WC run on HfTi₂NiSi₄ (#6), at 20 GPa finished: total density of states (TDOS) at EF = 0.436 states/eV per atom
rigid-ion Morse (force field) run on Ba₂TiSnO₆ (#123), under biaxial strain of -3% in the (110) plane finished: V/N = 13 Å³/atom
r2SCAN run on spinel Sn3N4 (Fd-3m) finished: mass density = 7.397 g/cc, mean NN distance = 2.123 Å, lattice parameter a = 9.046 Å, shortest Sn–X distance (X any atom) = 2.099 Å; vs measured: density 7.42 g/cm³ (γ, spinel), a = 9.037 Å (powder, neutron diffraction)
r2SCAN run on L10 CuAu (P4/mmm) (remark: doubtful) finished: mean magnitude of the group velocity on the Fermi surface = 9.599 10⁵ m/s
r2SCAN run on TiCo (#221), under biaxial strain of -0.75% in the (001) plane finished: computed band gap Eg = 0.0 eV; vs measured: unstrained TiCo (Pm-3m): band gap 0 eV (a metal, no gap)
PBEsol run on CsHgBr₃ (#194) finished: computed smallest valence-to-conduction band gap at the same k-point = 1.581 eV; vs measured: CsHgBr3 (trigonal noncentrosymmetric, P32): band gap 3.0 eV (powder, UV-vis diffuse reflectance)
PBE+U run on SrVB₃O₇ (#67) finished: largest atomic spin magnetic moment = 1.910 μ_B
PBEsol run on Na2KTlF6 (Fm-3m) finished: min. optical phonon freq. at Γ (imag. as negative) = -132.4 1/cm, average high-frequency dielectric constant = 2.036, long-wavelength refractive index n∞ averaged over polarisation directions = 1.427, linear birefringence (e-ray index minus o-ray index) = 0.000
HSE06@PBE run on ReO3-type AlF₃, under biaxial strain of +1% in the (001) plane finished: computed band gap Eg = 9.9 eV; vs measured: unstrained AlF3 (R-3c): band gap 11.0 eV (approximate value)
r2SCAN run on PtCuAl₄ (#123) finished: V/N = 17 Å³/atom
PBE run on Ta₂ZnPb (#47) finished: N(E) within ~0.2 eV of EF = 0.579 states/eV per atom
PBE run on YScNb₂O₈ (#1), uniaxially strained by -1.5% along [010], zero transverse strain finished: mean NN distance = 2.011 Å, smallest first-neighbour distance of yttrium = 2.183 Å, longest Y–X distance (X = first-shell neighbor) = 2.373 Å
mBJ run on YAlGa₂N₄ (#82) finished: harmonic mean of the directional hole effective masses = 1.964 mₑ
PET-MAD-S 1.6 (machine-learned potential) run on Ti₃VC₂N₂ (#160), under biaxial strain of -3% in the (0001) plane finished: E_strained − E_unstrained = 27.11 meV per atom, ⟨σ∥⟩ (tension positive) = -15.73 GPa
PBE run on LaInScAlO₆ (#82) finished: computed band gap Eg = 2.0 eV
HSE06 run on ordered GaSb₀.₂₅P₀.₇₅ (#215), using the Al₄SbP₃ cell parameters finished: computed smallest valence-to-conduction band gap at the same k-point = 1.104 eV
PBEsol run on PdPtSe2S2, sheet finished: E_vac − E_VBM = 5.3 eV
PET-OMat-S (machine-learned potential) run on IrPt₂NiSi₄ (#6), under biaxial strain of -1.5% in the (001) plane finished: V/N = 14 Å³/atom
r2SCAN run on WSnO4 (Pnna) finished: effective mass of electrons = 2.65 mₑ
PBE run on Sr₂Hg₂CTe (#174), using the Ca₂Hg₂CTe cell parameters finished: mean NN distance = 2.835 Å, average distance from the Sr site to its 10 nearest neighbors = 3.274 Å
HSE06@PBE run on MgHfAs₂ (#122) finished: computed band gap Eg = 1.9 eV
PBEsol run on α-FeF₃ finished: V/N = 13 Å³/atom; vs measured: volume 12.98 Å³/atom (diffraction)
PBE+D3(BJ) run on ordered AlTe₀.₅Se₀.₂₅S₀.₂₅ (#6) finished: K0 = 28 GPa
r2SCAN run on Ge₂In₂STe₄ (#8) finished: V/N = 30 Å³/atom
PET-OMAD-S (machine-learned potential) run on ordered Sn₀.₅Si₀.₅C (#160) finished: ΔHf = 0.4 eV/atom
GFN1-xTB (tight binding) run on SnSi₅Ge₆ (#6), applied [010]–[100] shear of +1.8% finished: computed band gap Eg = 0.2 eV
WC run on FePtNi₆ (#123) finished: N(E) within ~0.2 eV of EF = 1.253 states/eV per atom, spin polarization near EF = -68.20 %, largest atomic spin magnetic moment = 2.950 μ_B
optB88-vdW run on MoHfP₂ (#164), +2.4% axial strain in the [112̄0] direction finished: V/N = 17 Å³/atom
PBEsol run on wurtzite CdS (P63mc), at 3 GPa (remark: doubtful) finished: total (electronic + ionic) dielectric constant = 9; vs measured: CdS (P63mc) at ambient pressure: static permittivity 9.53 (compressional-mode transducer orientation)
PBEsol run on In (#194) finished: mass density = 7.529 g/cc, mean NN distance = 3.261 Å, lattice parameter a = 3.261 Å, cell length c = 11.00 Å, average distance from the In site to its 12 nearest neighbors = 3.297 Å; vs measured: In (distorted fcc, I4/mmm): density 7.3 g/cm³
PBE run on ordered Ge₀.₅Si₀.₅O₂ (#4), under biaxial strain of -1.2% in the (100) plane finished: V/N = 15 Å³/atom
PW91 run on CaTiCd₄Sb₄ (#10), +2.4% axial strain in the [010] direction finished: computed band gap Eg = 0.0 eV